Calculated properties

According to DFT-PBE, Al3Cu4PtRu4 (Cm) has a magnetic moment per atom of 0.06 μB/atom.
When Zr2Ni (I4/mcm) is measured, the volume is 18.47 Å³/atom (diffraction). At the DFT-PBEsol level, Zr2Ni (I4/mcm) shows a V/N of 17.7 Å3/atom.
In the lab, NiBi (P63/mmc) shows a melting point of 928 K (incongruent (peritectic)). At the DFT-PBEsol level, NiAs-type NiBi (P63/mmc) (remark: doubtful: the result may have an error that comes from the set-up or the analysis) shows a melting point of 904.9 K.
At the PET-OMat-S (machine-learned potential) level, EuSrO2 (P2/m) shows a V/N of 17.0 Å3/atom.